DFT results

FeCo3S8 (R-3, no. 148)
functional: PW91
total magnetic moment per atom: 0.25 μB/atom

chromium ditelluride (CrTe2), free-standing 2D crystal, uniaxial strain of +1.6% parallel to the shortest primitive vector
functional: DFT (PBEsol)
calculated Eg: 0.00 eV

Ba2Hf2SiCl5 (Immm)
functional: vdW-DF2
remark: doubtful: it relaxed to a cell whose proportions differ from the given one's by over 8%
density of states within about 0.2 eV of the Fermi energy: 0.306 states/eV per atom

Bi2FeAlO6 (Pmm2)
functional: r2SCAN+rVV10
remark: not the ground state; doubtful
me*: 2.73 m₀

In6AlSb7 (I-4m2, no. 119)
functional: DFT-LDA
volumetric mass density: 5.644 g/cm³
⟨dNN⟩: 2.769 Å
lattice constant a: 4.551 Å
unit cell dimension c: 44.55 Å
average of the 4 shortest interatomic distances from the Sb site: 2.777 Å

CaZn2S2Se (Imm2, no. 44)
functional: DFT (PBEsol)
atomic volume: 23.2 Å3/atom

La2YAl3O9 (P-3m1)
functional: DFT (PBE)
formation energy per atom: -3.23 eV per atom

alpha-cesium lead trichloride
functional: DFT (PBEsol)
volumetric mass density: 4.192 g/cm³
⟨dNN⟩: 3.039 Å
lattice constant a: 5.613 Å
average of the 2 shortest interatomic distances from the Cl site: 2.807 Å
lab value: density = 4.168 g/cm³ (cubic perovskite, 323 K, X-ray), a = 5.605 Å (perovskite, high-temperature form, above 47 C)

γ-Ge3N4 (Fd-3m), -1.5% biaxial strain in the (001) plane
functional: DFT (PBEsol)
remark: without LO-TO splitting
maximum zone-center phonon frequency (no LO-TO splitting): 848 cm^-1
lab value: unstrained Ge3N4 (Fd-3m): highest zone-centre phonon = 856 cm⁻¹ (powder, Raman spectroscopy)

Ti2TaW3 (P3m1, no. 156), +1.6% biaxial (0001) strain at constant perpendicular cell length
functional: r2SCAN meta-GGA
⟨dNN⟩: 2.766 Å
minimum first-shell distance around Ta: 2.768 Å
maximum distance from Ta to its first-shell neighbors: 3.310 Å

MgNiO2 (Fd-3m), on the lattice of FeNiO2
functional: DFT (PBE)
⟨dNN⟩: 2.117 Å
average of the 6 shortest interatomic distances from the Mg site: 2.113 Å

PbCdSeTe (R3m), on the lattice of HgCdSeTe
functional: r2SCAN meta-GGA
density of states within about 0.2 eV of the Fermi energy: 0.037 states/eV per atom

TaTi2Ni2Si3 (Pm, no. 6), in the unit cell of HfTi2Ni2Si3
functional: DFT (PBEsol)
⟨dNN⟩: 2.380 Å
average of the 13 shortest interatomic distances from the Ta site: 2.855 Å

GeBiSbTe4 (R3m, no. 160)
functional: r2SCAN+rVV10
remark: doubtful: it includes the strain energy of another functional's geometry
formation energy per atom: -0.15 eV per atom

ZrTiInC (P-6m2, no. 187)
functional: LAK
density of states within about 0.2 eV of the Fermi energy: 0.269 states/eV per atom

Cs2CdSe2O6 (R-3m, no. 166)
functional: revTPSS
atomic volume: 19.0 Å3/atom
lab value: volume = 18.52 Å³/atom (298 K, diffraction)

HfW3C2 (P63/mmc, no. 194), biaxially strained by +1% in the (0001) plane
functional: PET-OMAD-S (machine-learned potential)
atomic volume: 13.3 Å3/atom

caesium selenide (Cs2Se) (P63/mmc, no. 194)
functional: HSE06@PBE
calculated direct band gap: 2.744 eV

ordered GaAs0.875P0.125 (P3m1, no. 156)
functional: DFT-LDA
atomic volume: 21.7 Å3/atom

manganese aluminum (MnAl) (Pm-3m, no. 221)
functional: r2SCAN meta-GGA
remark: doubtful
atomic volume: 13.9 Å3/atom

γ-silver(I) iodide
functional: HSE06 hybrid DFT
calculated Eg: 2.05 eV
lab value: band gap = 2.8 eV (zincblende)

Co2PtNiSi4 (Pm), -3% biaxial strain in the (001) plane
functional: DFT (PBEsol)
density of states within about 0.2 eV of the Fermi energy: 0.259 states/eV per atom
strain energy Es: 27.19 meV atom⁻¹
mean in-plane stress (negative in compression): -11.96 GPa

L12 Ni3Fe (Pm-3m, no. 221), +2.4% biaxial (001) strain at constant perpendicular cell length
functional: DFT (PBEsol)
total magnetic moment per atom: 1.19 μB/atom
lab value: unstrained Ni3Fe (Cu3Au type, Pm-3m): saturation moment per atom = 1.2 μB (ordered, approximate)

AgCuMn2As2 (Pmm2)
functional: DFT (PBEsol)
total magnetic moment per atom: 0.00 μB/atom